DFT results

When Cu2Ta2Se5 (space group Cmcm) is calculated with r2SCAN+rVV10, the formation enthalpy is -0.56 eV/atom. We ran HSE06 on ordered Mg0.25Zn0.75S (space group #215) and found that its calculated band gap E_g is 3.57 eV. Measurements on Mg0.25Zn0.75S (alloy, P63mc) find a band gap of 3.95 eV (film, 300 K, optical transmission). We ran r2SCAN on Ca1 Mo1 Sr1 Te4 (space group #10) and found that its ΔE vs. competing phases is 48 meV per atom and its cohesive energy E_c is 3.87 eV/atom. We ran r2SCAN+U on Ni1 O5 Si2 (space group #15) and found that its density ρ is 3.83 g/cm3 and its ΔE vs. competing phases is 117 meV per atom.